Relaxed structures from a DFT study of C on Hf's site in HfS2 (P-3m1)

They can include metastable forms and reference structures, such as a clean host or a free molecule. Learned potentials proposed many of the starting structures, and made any amorphous part.

A periodic cell (CHf17S36, charge +2), relaxed in DD-RSH-CAM with forces of up to 0.11 eV/Å left:
54
Lattice="10.8913 0 0 5.4457 9.4321 0 0 0 11.7602" pbc="T T T"
Hf 3.668 0.059 0.091
Hf 5.501 3.126 0.097
Hf 7.413 6.092 0.146
Hf 3.609 6.232 0.118
C 5.458 8.219 0.647
S 11.183 1.736 0.782
S 7.455 2.027 1.313
S 3.616 2.161 1.44
S 9.205 5.057 1.389
S 10.918 8.458 1.405
S 5.47 5.164 1.518
S 12.69 5.276 1.488
S 14.856 8.458 1.463
S 6.908 8.286 1.568
S 1.81 1.072 4.429
S 5.433 1.086 4.424
S 9.081 1.081 4.422
S 3.627 4.226 4.427
S 7.252 4.235 4.434
S 10.887 4.22 4.41
S 9.053 7.374 4.417
S 12.712 7.372 4.409
S 5.446 7.36 4.455
Hf 10.885 6.323 5.841
Hf 3.63 0.033 5.876
Hf 7.254 0.036 5.855
Hf 10.887 0.033 5.885
Hf 5.439 3.179 5.867
Hf 9.07 3.179 5.859
Hf 12.7 3.175 5.857
Hf 7.26 6.319 5.893
Hf 14.513 6.318 5.875
S 3.618 2.132 7.314
S 7.252 2.13 7.293
S 10.888 2.136 7.305
S 5.437 5.275 7.324
S 9.088 5.275 7.305
S 12.691 5.276 7.295
S 7.26 8.423 7.336
S 10.894 8.407 7.302
S 14.508 8.413 7.308
S 8.863 1.077 10.022
S 10.965 4.331 10.204
S 5.285 1.068 10.295
S 3.798 4.306 10.303
S 7.199 4.259 10.287
S 12.794 7.281 10.338
S 8.983 7.398 10.422
S 1.328 1.097 10.814
S 5.494 7.658 10.784
Hf 9.127 3.019 11.4
Hf 7.277 0.075 11.494
Hf 12.809 3.375 11.612
Hf 10.884 6.356 11.73

A periodic cell (CHf17S36, charge +1, net moment 1 μB), relaxed in DD-RSH-CAM:
54
Lattice="10.8913 0 0 5.4457 9.4321 0 0 0 11.7602" pbc="T T T"
Hf 12.64 3.077 0.117
Hf 7.309 6.327 0.142
Hf 8.991 9.414 0.102
Hf 9.135 3.166 0.155
S 14.818 8.558 1.006
S 7.242 2.024 1.399
S 5.372 5.266 1.393
S 12.695 5.32 1.414
S 10.951 8.336 1.412
S 7.288 8.387 1.447
S 3.669 2.118 1.464
S 10.897 2.135 1.471
S 9.103 5.266 1.492
S 1.798 1.082 4.421
S 5.424 1.092 4.436
S 9.052 1.079 4.41
S 3.617 4.216 4.432
S 7.229 4.217 4.431
S 10.876 4.223 4.417
S 5.424 7.363 4.407
S 9.054 7.367 4.416
S 12.69 7.367 4.405
Hf 10.87 0.03 5.843
Hf 3.607 0.027 5.859
Hf 7.24 0.027 5.855
Hf 5.425 3.18 5.889
Hf 9.062 3.176 5.855
Hf 12.683 3.174 5.861
Hf 7.242 6.324 5.859
Hf 10.872 6.318 5.854
Hf 14.502 6.318 5.854
S 3.596 2.118 7.316
S 7.252 2.122 7.308
S 10.87 2.119 7.295
S 5.426 5.287 7.315
S 9.058 5.274 7.293
S 12.686 5.276 7.294
S 7.235 8.417 7.296
S 10.874 8.411 7.294
S 14.5 8.411 7.285
S 12.647 7.308 10.245
S 9.271 0.77 10.296
S 1.905 1.101 10.301
S 5.406 1.064 10.267
S 3.616 4.144 10.272
S 10.854 4.11 10.334
S 8.991 7.347 10.328
S 5.296 7.651 10.295
S 7.318 4.228 10.396
C 15.323 8.853 11.158
Hf 10.866 6.273 11.643
Hf 7.082 0.006 11.67
Hf 5.472 3.159 11.736
Hf 3.543 6.13 11.666

A periodic cell (CHf17S36), relaxed in DD-RSH-CAM with forces of up to 0.13 eV/Å left:
54
Lattice="10.8913 0 0 5.4457 9.4321 0 0 0 11.7602" pbc="T T T"
Hf 5.447 3.147 0.073
Hf 10.885 6.285 0.189
C 0.005 0.008 1.25
S 10.893 1.721 1.37
S 9 5.197 1.421
S 12.777 5.197 1.426
S 10.889 8.468 1.429
S 6.932 8.577 1.37
S 14.857 8.581 1.368
S 3.626 2.097 1.453
S 7.27 2.099 1.455
S 5.449 5.252 1.454
S 5.448 1.041 4.448
S 3.626 4.193 4.448
S 7.268 4.192 4.447
S 10.894 4.183 4.437
S 9.071 7.34 4.437
S 12.715 7.339 4.435
S 1.809 1.041 4.461
S 9.086 1.041 4.46
S 5.448 7.345 4.459
Hf 1.815 3.142 5.887
Hf 5.448 3.143 5.872
Hf 9.079 3.142 5.885
Hf 3.631 6.288 5.885
Hf 7.263 6.287 5.885
Hf 10.892 6.287 5.86
Hf 5.446 9.431 5.926
Hf 9.078 9.431 5.888
Hf 12.708 9.43 5.887
S 3.634 2.095 7.314
S 7.261 2.095 7.313
S 10.892 2.105 7.33
S 5.447 5.237 7.313
S 9.087 5.243 7.312
S 12.699 5.245 7.312
S 7.271 8.377 7.329
S 10.894 8.372 7.315
S 14.514 8.377 7.33
S 1.929 1.112 10.28
S 5.45 1.111 10.296
S 8.955 1.112 10.272
S 3.685 4.17 10.294
S 7.213 4.168 10.294
S 5.44 7.202 10.269
S 10.893 4.193 10.415
S 9.078 7.34 10.418
S 12.704 7.338 10.421
Hf 3.625 0.096 11.647
Hf 1.896 3.09 11.641
Hf 9.002 3.08 11.64
Hf 7.166 6.262 11.642
Hf 7.276 0.089 11.658
Hf 3.715 6.261 11.656

A periodic cell (CHf17S36, charge -1, net moment 1 μB), relaxed in DD-RSH-CAM with forces of up to 0.18 eV/Å left:
54
Lattice="10.8913 0 0 5.4457 9.4321 0 0 0 11.7602" pbc="T T T"
Hf 14.542 6.395 -0.001
Hf 3.729 0.022 0.066
Hf 1.881 3.205 0.069
Hf 10.836 6.254 0.055
C 0.986 0.577 0.437
S 10.996 1.804 1.335
S 7.068 8.637 1.338
S 7.3 2.111 1.416
S 8.998 5.193 1.355
S 5.477 5.272 1.416
S 3.694 2.13 1.492
S 12.68 5.223 1.478
S 14.39 8.312 1.465
S 10.864 8.365 1.482
S 9.055 1.03 4.45
S 10.863 4.166 4.444
S 9.043 7.318 4.446
S 12.683 7.317 4.448
S 1.787 1.028 4.456
S 5.418 1.031 4.452
S 3.603 4.171 4.453
S 7.239 4.174 4.454
S 5.423 7.322 4.452
Hf 5.423 3.127 5.886
Hf 9.047 3.12 5.888
Hf 12.678 3.123 5.885
Hf 7.229 6.267 5.889
Hf 10.869 6.27 5.872
Hf 14.496 6.274 5.883
Hf 9.049 9.413 5.884
Hf 12.687 9.412 5.88
Hf 16.306 9.412 5.892
S 3.604 2.076 7.325
S 7.235 2.074 7.316
S 10.866 2.077 7.325
S 5.416 5.221 7.317
S 9.055 5.223 7.314
S 12.678 5.221 7.313
S 7.235 8.366 7.323
S 10.865 8.363 7.31
S 14.494 8.364 7.319
S 8.945 1.074 10.249
S 5.402 7.21 10.248
S 5.401 1.058 10.332
S 3.61 4.151 10.338
S 7.233 4.181 10.263
S 12.654 7.307 10.333
S 10.942 4.175 10.351
S 9.088 7.388 10.35
S 1.582 0.913 10.589
Hf 9.037 3.038 11.592
Hf 7.145 6.317 11.596
Hf 5.453 3.152 11.753
Hf 12.808 9.402 11.759

A periodic cell (CHf17S36, charge -2), relaxed in DD-RSH-CAM with forces of up to 0.10 eV/Å left:
54
Lattice="10.8913 0 0 5.4457 9.4321 0 0 0 11.7602" pbc="T T T"
Hf 14.513 6.362 0.017
Hf 12.768 9.397 0.015
Hf 3.581 0.127 0.143
Hf 1.895 3.022 0.141
Hf 10.829 6.25 0.077
C 1.242 0.726 0.436
S 10.934 1.772 1.299
S 8.983 5.186 1.348
S 7.008 8.602 1.302
S 7.311 2.122 1.399
S 5.493 5.279 1.396
S 12.679 5.178 1.468
S 14.363 8.296 1.474
S 10.826 8.387 1.472
S 3.826 2.203 1.556
S 9.055 1.031 4.45
S 10.87 4.166 4.447
S 9.046 7.322 4.45
S 1.79 1.03 4.459
S 5.422 1.034 4.456
S 3.606 4.172 4.459
S 7.236 4.171 4.459
S 5.423 7.321 4.451
S 12.687 7.318 4.452
Hf 5.419 3.125 5.897
Hf 9.049 3.122 5.889
Hf 12.681 3.126 5.891
Hf 7.229 6.267 5.889
Hf 10.871 6.269 5.872
Hf 14.499 6.272 5.886
Hf 9.054 9.416 5.887
Hf 12.685 9.413 5.881
Hf 16.307 9.411 5.89
S 3.603 2.076 7.332
S 7.239 2.076 7.318
S 10.869 2.076 7.322
S 5.42 5.222 7.321
S 9.056 5.224 7.313
S 12.68 5.223 7.315
S 7.238 8.368 7.319
S 10.867 8.361 7.312
S 14.495 8.364 7.317
S 8.918 1.051 10.235
S 7.261 4.195 10.241
S 5.366 7.196 10.23
S 12.643 7.303 10.34
S 1.556 0.895 10.44
S 5.37 1.033 10.36
S 3.575 4.136 10.365
S 10.974 4.162 10.379
S 9.092 7.425 10.38
Hf 9.073 3.017 11.571
Hf 7.142 6.359 11.569
Hf 5.472 3.164 11.689

A periodic cell (CHf17S36, charge +1, net moment 1 μB), relaxed in DD-RSH-CAM with forces of up to 0.11 eV/Å left:
54
Lattice="10.8913 0 0 5.4457 9.4321 0 0 0 11.7602" pbc="T T T"
Hf 1.904 3.205 0.044
Hf 3.717 0.066 0.051
Hf 5.447 3.161 0.139
Hf 10.855 6.281 0.171
C 10.887 0.019 1.18
S 10.89 1.725 1.29
S 6.919 8.598 1.277
S 14.856 8.595 1.326
S 8.973 5.196 1.407
S 3.635 2.114 1.542
S 7.287 2.09 1.458
S 5.44 5.294 1.454
S 12.778 5.26 1.472
S 10.934 8.454 1.479
S 10.894 4.181 4.438
S 9.071 7.332 4.43
S 12.713 7.331 4.434
S 1.816 1.032 4.458
S 5.442 1.038 4.454
S 9.082 1.036 4.459
S 3.629 4.181 4.457
S 7.262 4.184 4.452
S 5.453 7.335 4.456
Hf 1.81 3.134 5.889
Hf 5.449 3.135 5.885
Hf 9.079 3.14 5.889
Hf 3.629 6.284 5.887
Hf 7.271 6.28 5.888
Hf 10.889 6.288 5.866
Hf 5.448 9.424 5.921
Hf 9.081 9.412 5.891
Hf 12.703 9.418 5.89
S 3.623 2.076 7.334
S 7.264 2.084 7.317
S 10.891 2.096 7.333
S 5.448 5.234 7.316
S 9.091 5.238 7.322
S 12.695 5.238 7.315
S 7.27 8.371 7.333
S 10.894 8.366 7.328
S 14.516 8.374 7.329
S 8.914 1.13 10.23
S 5.425 7.178 10.221
S 1.964 1.141 10.277
S 5.374 1.124 10.329
S 3.648 4.117 10.328
S 7.169 4.154 10.283
S 10.925 4.187 10.445
S 12.683 7.34 10.418
S 9.079 7.39 10.446
Hf 7.283 0.099 11.638
Hf 8.975 3.103 11.618
Hf 7.16 6.249 11.612
Hf 3.717 6.283 11.63

A periodic cell (CHf17S36, charge +1, net moment 1 μB), relaxed in HSE06 with forces of up to 0.13 eV/Å left:
54
Lattice="10.8913 0 0 5.4457 9.4321 0 0 0 11.7602" pbc="T T T"
Hf 10.886 6.311 0.022
Hf 5.441 3.125 0.108
Hf 3.535 6.125 0.097
Hf 7.356 6.125 0.098
C 5.437 8.257 0.6
S 3.587 2.031 1.423
S 7.298 2.035 1.412
S 10.892 2.227 1.445
S 10.891 8.438 1.363
S 5.442 5.177 1.508
S 9.104 5.205 1.483
S 12.67 5.226 1.496
S 6.913 8.407 1.464
S 14.852 8.408 1.464
S 10.857 4.178 4.445
S 12.68 7.343 4.444
S 1.78 1.041 4.475
S 5.412 1.046 4.469
S 9.039 1.04 4.472
S 3.598 4.189 4.474
S 7.222 4.186 4.472
S 5.409 7.335 4.486
S 9.035 7.34 4.455
Hf 3.599 0.001 5.904
Hf 10.854 0.005 5.92
Hf 5.41 3.136 5.906
Hf 9.043 3.139 5.9
Hf 12.667 3.141 5.903
Hf 7.231 6.281 5.906
Hf 10.864 6.289 5.872
Hf 14.474 6.285 5.904
Hf 12.667 9.427 5.902
S 3.586 2.093 7.339
S 7.231 2.087 7.336
S 10.856 2.103 7.34
S 5.404 5.243 7.341
S 9.061 5.242 7.321
S 12.658 5.238 7.326
S 7.229 8.38 7.343
S 10.856 8.366 7.33
S 14.482 8.38 7.343
S 1.829 1.074 10.33
S 5.438 1.085 10.272
S 9.037 1.075 10.294
S 3.693 4.225 10.342
S 10.892 4.23 10.3
S 7.189 4.223 10.351
S 9.004 7.292 10.376
S 12.764 7.286 10.375
S 5.441 7.665 10.751
Hf 3.632 0.064 11.622
Hf 7.269 0.066 11.61
Hf 9.103 3.051 11.641
Hf 1.792 3.07 11.66

A periodic cell (CHf17S36, charge +2), relaxed in r2SCAN+rVV10 with forces of up to 0.39 eV/Å left:
54
Lattice="10.8913 0 0 5.4457 9.4321 0 0 0 11.7602" pbc="T T T"
Hf 3.685 0.064 0.095
Hf 5.501 3.136 0.088
Hf 7.41 6.085 0.136
Hf 3.612 6.22 0.113
C 5.454 8.204 0.637
S 11.182 1.741 0.775
S 7.443 2.035 1.311
S 3.631 2.165 1.436
S 9.196 5.071 1.394
S 10.918 8.451 1.412
S 5.474 5.158 1.514
S 12.692 5.285 1.494
S 14.85 8.442 1.455
S 6.909 8.278 1.554
S 1.804 1.075 4.429
S 5.433 1.082 4.431
S 9.083 1.081 4.424
S 3.626 4.224 4.435
S 7.254 4.232 4.442
S 10.887 4.215 4.415
S 9.057 7.376 4.428
S 12.712 7.375 4.413
S 5.444 7.365 4.46
Hf 10.891 6.318 5.842
Hf 3.621 0.041 5.875
Hf 7.259 0.037 5.853
Hf 10.886 0.04 5.883
Hf 5.438 3.176 5.868
Hf 9.072 3.174 5.86
Hf 12.698 3.171 5.859
Hf 7.257 6.318 5.893
Hf 14.511 6.32 5.875
S 3.617 2.134 7.313
S 7.251 2.128 7.289
S 10.887 2.137 7.305
S 5.435 5.274 7.317
S 9.087 5.273 7.296
S 12.694 5.271 7.291
S 7.254 8.424 7.33
S 10.889 8.411 7.289
S 14.512 8.416 7.302
S 8.858 1.085 10.036
S 10.963 4.33 10.212
S 5.293 1.071 10.295
S 3.787 4.295 10.296
S 7.208 4.253 10.277
S 12.795 7.29 10.354
S 8.985 7.403 10.434
S 1.349 1.104 10.811
S 5.49 7.642 10.776
Hf 9.124 3.029 11.41
Hf 7.271 0.079 11.504
Hf 12.808 3.384 11.623
Hf 10.883 6.353 11.734

A periodic cell (CHf17S36, charge +1, net moment 1 μB), relaxed in DD-RSH-CAM:
54
Lattice="10.8913 0 0 5.4457 9.4321 0 0 0 11.7602" pbc="T T T"
Hf 10.886 6.313 0.022
Hf 5.443 3.123 0.11
Hf 7.357 6.128 0.104
Hf 14.424 6.128 0.102
C 5.434 8.265 0.607
S 3.585 2.03 1.424
S 7.3 2.03 1.41
S 10.888 8.439 1.365
S 10.89 2.246 1.454
S 5.438 5.178 1.511
S 9.108 5.205 1.486
S 12.668 5.226 1.5
S 6.906 8.412 1.471
S 14.853 8.416 1.471
S 10.858 4.172 4.445
S 9.028 7.341 4.449
S 1.777 1.037 4.467
S 5.408 1.046 4.47
S 9.048 1.041 4.468
S 3.601 4.187 4.468
S 7.222 4.189 4.468
S 5.415 7.333 4.476
S 12.683 7.34 4.451
Hf 7.228 0.003 5.903
Hf 5.412 3.14 5.908
Hf 9.04 3.138 5.9
Hf 12.673 3.134 5.9
Hf 7.229 6.283 5.907
Hf 10.854 6.285 5.871
Hf 14.49 6.282 5.904
Hf 9.038 9.43 5.905
Hf 16.304 9.429 5.919
S 3.593 2.091 7.344
S 7.229 2.092 7.343
S 10.857 2.098 7.338
S 9.053 5.239 7.326
S 12.662 5.24 7.32
S 10.859 8.368 7.328
S 14.483 8.376 7.345
S 5.413 5.24 7.352
S 7.229 8.376 7.353
S 1.82 1.07 10.322
S 5.437 1.081 10.269
S 9.036 1.073 10.282
S 3.69 4.228 10.343
S 7.186 4.228 10.349
S 10.892 4.233 10.292
S 9.001 7.292 10.371
S 12.764 7.284 10.366
S 5.439 7.676 10.761
Hf 3.63 0.063 11.617
Hf 7.273 0.059 11.606
Hf 9.103 3.048 11.632
Hf 1.79 3.066 11.654
